Simulation summary

[PBEsol] PtS (P42/mmc), -3% biaxial strain in the (001) plane: a-axis length = 3.365 Å, c-axis lattice parameter = 6.230 Å, ρ = 10.69 g/cm³, mean nearest-neighbor separation = 2.293 Å, shortest Pt–X distance (X in the first shell) = 2.293 Å, maximum distance from Pt to its first-shell neighbors = 2.293 Å [measured: unstrained PtS (cooperite, tetragonal, P42/mmc): density 10.04 g/cm³; unstrained PtS (tetragonal, B17, P42/mmc): a = 3.469, c = 6.109 Å]
[r2SCAN] L11 PtCu (R-3m): a-axis length = 2.715 Å, c-axis lattice parameter = 12.82 Å, ρ = 15.74 g/cm³, mean nearest-neighbor separation = 2.650 Å [measured: a = 2.7, c = 12.9 Å (L1_1 (rhombohedral, ordered)); PtCu (hongshiite, R-3m): density 15.75 g/cm³]
[PBEsol] trigonal CaCd2P2 (P-3m1): a-axis length = 4.254 Å, c-axis lattice parameter = 6.934 Å, ρ = 4.994 g/cm³, mean nearest-neighbor separation = 2.673 Å [measured: a = 4.277, c = 7.031 Å (diffraction), density 4.87 g/cm³ (CaAl2Si2 type, X-ray density, X-ray diffraction)]
[PBEsol] antifluorite lithium telluride (Fm-3m), +1.2% uniaxial strain along [111]: a-axis length = 6.464 Å, ρ = 3.480 g/cm³, mean nearest-neighbor separation = 2.794 Å, shortest Li–X distance (X in the first shell) = 2.794 Å, maximum distance from Li to its first-shell neighbors = 2.816 Å, average Poisson strain = -0.222 % [measured: unstrained Li2Te (fluorite, Fm-3m): a = 6.5 Å (X-ray diffraction), density 3.39 g/cm³ (X-ray)]